Simulation summary

Within DFT (r2SCAN), ZrMo3V2N6 [P3m1] is found to have a crystal density of 7.899 g cm⁻³, a nearest-neighbor distance averaged over all atoms of 2.124 Å, a unit cell dimension a of 2.858 Å and a lattice constant c of 16.79 Å.

RuMn [P4/mmm, no. 123] was studied in DFT (PBEsol), where its bulk modulus B_0 equals 263 GPa.

Within SevenNet-0 (machine-learned potential), NaLi2AcBi2 [P-3m1, no. 164] is found to have an E_form of -0.69 eV per atom.

2H-MoTe2 [P6_3/mmc, no. 194] (+1.5% biaxial strain in (11-20), no Poisson relaxation) was studied in hybrid DFT (HSE06), where its theoretical energy band gap equals 1.24 eV. In experiments on unstrained MoTe2 (2H hexagonal, P63/mmc), the band gap is 0.83 eV.